Computed values

* BrI (space group Cmcm, no. 63), Cmc21 symmetry before relaxation: HSE06+D3(BJ) computed direct gap E_g,dir 2.224 eV
* Ga4AlBP6 (space group P3m1, no. 156): evGW@r2SCAN computed direct gap E_g,dir 1.732 eV
* C13H12N2O2 (space group P-1, no. 2), (001) in-plane biaxial strain of +2.4%, no out-of-plane cell relaxation: HSE06+D3 computed direct gap E_g,dir 3.752 eV, reciprocal of the direction-averaged inverse hole effective mass 5.073 m_e, E_strain -0.109 meV atom⁻¹, mean in-plane stress σ_∥ (positive = tensile) 0.396 GPa
* Ga2B6N5P3 (space group P3m1, no. 156), in the unit cell of Al2B6N5P3: HSE06 hybrid DFT computed direct gap E_g,dir 1.331 eV
* CuC2N3 (space group Pnma): r2SCAN0 computed direct gap E_g,dir 5.061 eV
* Tl2CaPbBr6 (space group Fm-3m): HSE06 hybrid DFT computed direct gap E_g,dir 4.008 eV, reciprocal of the direction-averaged inverse hole effective mass 1.079 m_e
* K4LiCuAsP (space group Cm, no. 8): HSE06 hybrid DFT computed direct gap E_g,dir 1.893 eV
* ZnAl2SiN4 (space group I-42m, no. 121): DD-r2SCANH computed direct gap E_g,dir 5.490 eV
* GaBAs2 (space group Pmc21, no. 26): HSE06 hybrid DFT computed direct gap E_g,dir 1.121 eV
* Sc2Hf2O7 (space group Fd-3m, no. 227): DFT (PBEsol) computed direct gap E_g,dir 2.139 eV
* MgPbP2 (space group I-42d, no. 122), +2.4% [001] uniaxial strain, lateral dimensions fixed: r2SCANh computed direct gap E_g,dir 1.112 eV, 50th-percentile optical transition energy 3.644 eV
* ordered In0.4Ga0.6N (space group Cm, no. 8): PBEsol+D3 computed direct gap E_g,dir 0.643 eV; vs observed: In0.4Ga0.6N (alloy, P63mc): band gap 2.05 eV (film, optical transmission)